TaW₂Mo [P1, no. 1] by r2SCAN -> volume 16.3 Å³ per atom
GaAl6Sb7 [P63] by r2SCAN+rVV10 -> volume 29.1 Å³ per atom
Li4MgPd4Cu [Cmmm] by PBEsol -> volume 13.8 Å³ per atom
TiRu₄Al₅ [Cmmm, no. 65] by r2SCAN -> volume 13.8 Å³ per atom
RuRh [C2/m, no. 12] by r2SCAN -> volume 13.6 Å³ per atom
Ti₂Nb₂Sb₂N₃ [P3̄m1, no. 164] by r2SCAN -> volume 15.1 Å³ per atom
Cu3AsS4 [P-43m] by HSE06+D3 -> volume 22.1 Å³ per atom; vs experiment: Cu3AsS4 (Pmn21): volume 18.37 Å³/atom (diffraction)
Ti2CO [P4/nmm] by r2SCAN -> volume 10.0 Å³ per atom